DFT results

Within r2SCAN, intermetallic La4IrAg in F-43m, No. 216 is found to have a B0 of 51 GPa.
A (101) slab of CuGe2As3 in Cc, No. 9 was studied in r2SCAN, where its r2SCAN E_ads(H2, molecular) equals -0.13 eV.
Within HSE06, as a correction to r2SCAN, a (10-1) slab of strontium samarium niobium oxide Sr2SmNbO6 in P2_1/c, No. 14 (remark: about 1.2 eV less on a face of like energy; 4f levels left out) is found to have a HSE06 electron affinity of 1.75 eV and an ionisation energy (IE) of the most stable crystal face calculated with HSE06 of 6.59 eV.
Within r2SCAN, a (301) slab of palladium silicide Pd8Si in I4/mmm, No. 139 is found to have a ΔE_ads(CO) at the r²SCAN level of -2.028 eV.
Within r2SCAN, the yttrium hafnium nitride YHf2N3 in P-3m1, No. 164 is found to have a crystal density of 10.84 g/cm³, a decomposition energy (negative if stable) of 51 meV atom⁻¹, a cohesive energy (E_coh) of 7.11 eV/atom and a density of states at the Fermi level of 0.21 per eV per atom.
A (021) slab of intermetallic BaPd5Sn3 in Cmcm, No. 63 was studied in r2SCAN, where its work function φ equals 3.58 eV.
the lutetium gallium aluminum nitride LuGa24Al7N32 in P1, No. 1 was studied in r2SCANh, where its volume equals 11.2 A^3/atom.
Experimentally, SrO2 (I4/mmm) has a volume of 13.76 Å³/atom (diffraction). the strontium oxide SrO2 in I4/mmm, No. 139 was studied in r2SCAN, where its volume equals 13.9 A^3/atom.
cubic Laves phase ScAl2 was studied in r2SCAN+rVV10, where its net magnetization equals 0.00 μB per atom.
Within r2SCANh, Zn32O16SeS15 in I-4, No. 82 is found to have a computed band gap in the presence of spin-orbit coupling of 2.37 eV, a crystal density of 4.95 g/cm³ and a decomposition energy (negative if stable) of 73 meV atom⁻¹.
Within PBEsol, a (321) slab of intermetallic Nb6RhAu in Pm-3, No. 200 is found to have a surface energy σ of 2.64 J m-2.
As measured, InSbSe3 (α, orthorhombic) has a density of 6.07 g/cm³. InSbSe3 in Cmc2_1, No. 36 was studied in r2SCAN+rVV10, where its crystal density equals 5.42 g/cm³, its decomposition energy (negative if stable) equals 45 meV atom⁻¹ and its cohesive energy (E_coh) equals 3.16 eV/atom.
A (112) slab of silver bismuth oxide Ag2BiO3 in Pnn2, No. 34 was studied in r2SCAN+rVV10 (remark: may be polar), where its surface energy σ equals 0.86 J m-2.
A (010) slab of Ag2CdGeS4 in Pc, No. 7 was studied in r2SCAN+rVV10, where its surface energy σ equals 0.39 J m-2.
Experiment gives Cs2AgBiCl6 (Fm-3m) a band gap of 2.77 eV (double perovskite). Within optB86b-vdW, Cs2AgBiCl6 double perovskite in Fm-3m is found to have a computed band gap of 1.72 eV.
Within r2SCAN+rVV10, Hg16Zn8OSe24 in P1 (no spin) is found to have a crystal density of 7.32 g/cm³ and a cohesive energy (E_coh) of 2.31 eV/atom.
Within r2SCAN+U, V_Ti^0 in manganese titanium oxide MnTiO3 in R3c, No. 161 is found to have a change in net magnetic moment per vacancy of 2 μB.
Within the study of a defect (r2SCAN, against HSE06's band edges), Zn_i in CoSbS in P2_13, No. 198 is found to have a defect formation energy (DFE) with EF at the center of the band gap, under defect-favoring growth conditions of 4.43 eV and a formation energy of the interstitial with the Fermi level at midgap, referenced to the pure element of 2.99 eV.
Within vdW-DF-cx, Sr3Bi2Te2S4 in R-3m, No. 166 is found to have a ΔEf of -1.37 eV/atom.
the lanthanum tin oxide La2Sn2O7 in P2_1/c, No. 14 was studied in r2SCAN+rVV10, where its volume equals 14.7 A^3/atom.
Within r2SCAN+rVV10, the cerium boride CeB4 in P4/mbm, No. 127 is found to have a net magnetization of 0.03 μB per atom.
The (102) surface of MgBeSe2 in I-42d was studied in r2SCAN, where its surface energy σ equals 0.50 J m-2.
Within r2SCAN, the yttrium bismuth ruthenium oxide YBiRu2O7 in Imma, No. 74 is found to have a crystal density of 7.56 g/cm³, a decomposition energy (negative if stable) of 7 meV atom⁻¹ and a cohesive energy (E_coh) of 5.37 eV/atom.
Within r2SCAN, Zr4CN in I41md is found to have a net magnetization of 0.00 μB per atom.